First-principles data

compound & symmetry & case & theory & remark & cell volume per atom [Å³ per atom] & experiment \\
\hline
ordered Cd$_{0.25}$Zn$_{0.75}$Se$_{0.25}$S$_{0.25}$Te$_{0.5}$ & #156 & superlattice period 1 + 1 & LDA & - & 24.8 & - \\
CoPtAl$_2$ & P2$_1$ & - & PBEsol & - & 13.2 & - \\
CuAu-ordered Ga$_2$SbAs & - & 1/1 superlattice & PBE & - & 26.8 & - \\
In$_2$Ga$_2$Sb$_3$P & P$\bar{4}$2m & 2/2 superlattice & PET-OMAD-S (machine-learned potential) & - & 29.1 & - \\
ZrScRu$_6$C$_2$ & P4/mmm & 1/1 superlattice & SevenNet-0 (machine-learned potential) & - & 13.7 & - \\
AgCu$_3$Ni$_2$AlSn & Pmm2 & 1/1 superlattice & SevenNet-l3i5 (machine-learned potential) & - & 13.8 & - \\
Na$_2$TaNbO$_6$ & Pmm2 & 2/2 superlattice & r2SCAN & - & 12.4 & - \\
ZrTiSiGe & Pm & 1 + 1 superlattice & PET-OMat-S (machine-learned potential) & - & 17.0 & - \\
WN & P63/mmc & - & PBEsol & - & 10.0 & WN (P-6m2): volume 10.23 Å³/atom (diffraction) \\
Au3CuSb4 & P2/m & - & PET-OMAD-S (machine-learned potential) & - & 22.1 & - \\
ZrTiNb$_2$Si$_4$ & Pmmm & 1/1 superlattice & PET-MAD-S 1.6 (machine-learned potential) & - & 16.0 & - \\
PdPtAu2 & P-6m2 & 1 + 1 superlattice & PET-OMat-S (machine-learned potential) & - & 16.7 & - \\
VSiC$_2$ & P6$_3$mc & - & PET-MAD-S 1.6 (machine-learned potential) & - & 10.9 & - \\
SiMoN$_2$ & P6$_3$/mmc & - & PBEsol & - & 8.9 & - \\
FePdNi$_2$ & Pmm2 & - & PBEsol & - & 11.8 & - \\
NiPtFe$_2$ & P4/mmm & 4/4 superlattice & EAM (force field) & doubtful: it relaxed to a cell whose proportions differ from the given one's by over 8% & 12.0 & - \\